First-principles data

r2SCAN+rVV10 predicts that ScTaO4 (P2_1/c) has a mass per unit volume of 6.80 g cm⁻³, an energy relative to competing phases of 29 meV atom⁻¹ and a crystal binding energy relative to isolated atoms of 7.49 eV per atom.
PBEsol ΔSCF, scaled to measurement predicts that takedaite (Ca3(BO3)2) has an estimated position of the lowest-energy 4f–5d absorption of trivalent cerium of 3.41 eV.
r2SCAN meta-GGA predicts that Ni13Ir8Si2B6 (Fm-3m) has a mass per unit volume of 12.79 g cm⁻³, an energy relative to competing phases of -8 meV atom⁻¹, a crystal binding energy relative to isolated atoms of 5.96 eV per atom and a DOS at E_F of 0.49 per eV per atom.
r2SCAN+rVV10 gives BeO (P6_3/mmc) an average volume per atom of 8 Å³ per atom. Experimentally, BeO (P63mc) has a volume of 6.90 Å³/atom (diffraction).
r2SCAN meta-GGA gives V6Au3C4 (P-31m) a formation energy per atom of -0.5 eV per atom.
r2SCAN+rVV10 gives Sc5GeTa18S36 (P312) a modulus of elasticity in shear of 67 GPa and an elastic modulus of 164 GPa.
r2SCAN meta-GGA gives 4H-SiC (P63mc) a formation energy per atom of -0.3 eV per atom. When it is measured, the formation enthalpy is -66.6 kJ/mol (4H).
r2SCAN meta-GGA gives Ca5Pd2 (C2/c) a mass per unit volume of 3.26 g cm⁻³, an energy relative to competing phases of -4 meV atom⁻¹, a crystal binding energy relative to isolated atoms of 3.14 eV per atom and a DOS at E_F of 0.57 per eV per atom.
r2SCAN meta-GGA gives Ba2CeO4 (Pbam) a modulus of elasticity in shear of 38 GPa and an elastic modulus of 101 GPa.
r2SCAN+rVV10 gives Hg2CdZnSe4 (I-4) a calculated band-gap energy of 0.3 eV.
HSEsol gives zinc-blende InAs a calculated direct gap E_g^dir of 0.42 eV, a mass per unit volume of 5.70 g cm⁻³ and an energy relative to competing phases of -267 meV atom⁻¹. In experiments on it, the band gap is 0.36 eV (zincblende, 298 K) and the density is 5.67 g/cm³ (zincblende, 300 K).
r2SCAN meta-GGA gives Y15ThN16 (Im-3m) a modulus of elasticity in shear of 124 GPa and an elastic modulus of 300 GPa.
r2SCAN meta-GGA predicts that Ni3Ir2Zn4GeSb (P3m1) (remark: the magnetic order is undecided) has a total magnetic moment per atom of 0.1 Bohr magnetons per atom.
r2SCAN meta-GGA predicts that BaAu2O4 (Cmmm) has an average volume per atom of 18 Å³ per atom. Measurements on BaAu2O4 (I41/a) find a volume of 15.14 Å³/atom (diffraction).
r2SCAN meta-GGA gives NaAl(CO3)(OH)2 (Imma) a mass per unit volume of 2.45 g cm⁻³ and a crystal binding energy relative to isolated atoms of 5.09 eV per atom. As measured, it has a density of 2.44 g/cm³ (dawsonite, specific gravity).
r2SCAN meta-GGA predicts that Ag3Sn5P6 (R3m) has a mass per unit volume of 6.21 g cm⁻³, an energy relative to competing phases of 160 meV atom⁻¹, a crystal binding energy relative to isolated atoms of 3.13 eV per atom and a DOS at E_F of 0.27 per eV per atom.